Computed values

[r2SCAN+D3(BJ)-ATM] C18H12N4 (space group P-1), at 2 GPa: mean atomic volume = 9.4 A^3/atom [experiment: C18H12N4 (P-1) at ambient pressure: volume = 11.19 Å³/atom (295 K, diffraction)]
[PBEsol] RhSn2 (space group Cmce), -1% uniaxial strain along [100]: mean atomic volume = 20.1 A^3/atom [experiment: unstrained RhSn2 (I4/mcm): volume = 19.37 Å³/atom (diffraction)]
[rVV10] WPt7 (space group Fm-3m): ΔE_f = -0.06 eV per atom
[r²SCAN] TiFe4Ir intermetallic (space group F-43m), under uniaxial strain of +1.2% in the [001] direction (remark: doubtful): magnetic moment per atom = 1.69 μ_B/atom
[MACE-MPA-0 (machine-learned potential)] W3VMn8 intermetallic (space group P3m1): mean atomic volume = 12.3 A^3/atom
[BLYP] cesium platinum oxide Cs4PtO4 (space group C2/m), (001)-plane biaxial strain: -1.5%: mean density of states in a window of roughly ±0.2 eV centred on E_F = 1.283 states/eV per atom
[PET-OMat-S (machine-learned potential)] hafnium zirconium phosphide HfZr3P4 (space group P3m1): mean atomic volume = 18.5 A^3/atom
[r2SCAN+D3(BJ)] C6H10O6 (space group C2), under 6 GPa: calculated band-gap energy = 4.37 eV